Calculated properties

Within r2SCAN meta-GGA, Sc2Mn3Al9 (Cmcm) (elements: metals) is found to have a lowest antisite pair formation energy of 0.96 eV. TcBe4Si (F-43m) was studied in r2SCAN meta-GGA, where its atomic volume equals 9.2 Å³ per atom. In experiments on NiAs2O6 (P-31m), the ordered moment is 2.11 μB (for Ni, neutron powder diffraction). Within HSE06 hybrid DFT, NiAs2O6 (P-31m) is found to have a max. atomic moment of 1.77 Bohr magnetons, a saturation magnetization of 0.00 T and an energy change from FM to the most stable non-FM ordering of -6 meV per magnetic atom. Ti30WMo6N39 (P1) was studied in r2SCAN meta-GGA, where its bulk modulus B equals 290 GPa. Within r2SCAN meta-GGA, Ta4WC4 (Pnma) is found to have a net magnetization of 0.00 μB/atom. SrCa3SiTe2 (C2) was studied in r2SCAN+rVV10, where its mass density equals 3.87 g/cm³, its decomposition energy ΔEd (compound minus competing phases) equals 85 meV atom⁻¹ and its cohesive energy per atom equals 3.92 eV per atom. GdCu8Mg3Si4PTe3Se12 (Pm) was studied in HSEsol, where its heat of formation equals -0.63 eV per atom. GdHf3Ti8O23Cl (P1) was studied in HSE06 hybrid DFT, where its theoretical minimum vertical gap between the valence and conduction bands equals 4.85 eV. Within r2SCAN meta-GGA, a (110)-oriented surface of YOsIr (Imma) is found to have a surface energy of 2.23 J/m^2. Within HSE06 hybrid DFT, CaAlSnN3 (Cc) is found to have a theoretical band gap in the presence of spin-orbit coupling of 3.21 eV and a decomposition energy ΔEd (compound minus competing phases) of 13 meV atom⁻¹. Hydrogen at an interstitial site (H_i) in Sc3PdCu (P4/nmm) was studied in r2SCAN meta-GGA (remark: in a cell of 40 atoms), where its binding energy of a single interstitial H atom equals 1.08 eV and its partial atomic volume of a single added H atom equals 2.0 Å^3. Mg5Co2Ti7N14 (C2/m) was studied in r2SCAN meta-GGA, where its mass density equals 4.74 g/cm³, its decomposition energy ΔEd (compound minus competing phases) equals 37 meV atom⁻¹ and its cohesive energy per atom equals 5.57 eV per atom. Within r2SCAN meta-GGA, BaLaCuTiO6 (P4/mmm) is found to have an atomic volume of 12.2 Å³ per atom. Co6O7(OH)5 (P2_1/m) was studied in r2SCAN meta-GGA, where its heat of formation equals -1.23 eV per atom. ZrTaC2 (R-3m) was studied in r2SCAN meta-GGA, where its mass density equals 10.26 g/cm³, its decomposition energy ΔEd (compound minus competing phases) equals -19 meV atom⁻¹, its cohesive energy per atom equals 8.09 eV per atom and its D(EF) equals 0.27 per eV per atom. Within r2SCAN meta-GGA, a (001)-oriented surface of ordered Hf0.5ZrTi0.5Si3Se (P4mm) is found to have a surface energy of 0.28 J/m^2. A neutral tellurium vacancy defect (Vac_Te) in ordered SbTe0.5Se2.5 (Cmcm) was studied in r2SCAN+rVV10, where its total magnetic moment change ΔM upon vacancy formation equals 0.00 Bohr magnetons. pyrochlore Dy2Mn2O7 was studied in r2SCAN meta-GGA, where its atomic volume equals 11.0 Å³ per atom. Within r2SCAN meta-GGA, a (101)-oriented surface of V3Co2B4 (Immm) is found to have an E_vac − EF of 4.80 eV. SrZr4N5 (C2/m) was studied in r2SCAN, for its lowest face, where its E_surf equals 1.15 J/m^2 and its work function equals 1.71 eV. Within HSE06 hybrid DFT, Li2CaLuMgAlN4 (P2_1/m) is found to have a theoretical minimum vertical gap between the valence and conduction bands of 3.26 eV and a theoretical band gap in the presence of spin-orbit coupling of 2.98 eV. Within r2SCAN meta-GGA, InAlTeO6 (P312) is found to have a r2SCAN electronic dielectric constant of 3.74. Within r2SCAN meta-GGA, ordered Os2Ge0.5Si2.5 (P2_12_12) is found to have a mass density of 11.35 g/cm³, a decomposition energy ΔEd (compound minus competing phases) of 19 meV atom⁻¹ and a cohesive energy per atom of 6.30 eV per atom. ScTi4N4 (P-3m1) was studied in r2SCAN meta-GGA, where its atomic volume equals 10.8 Å³ per atom.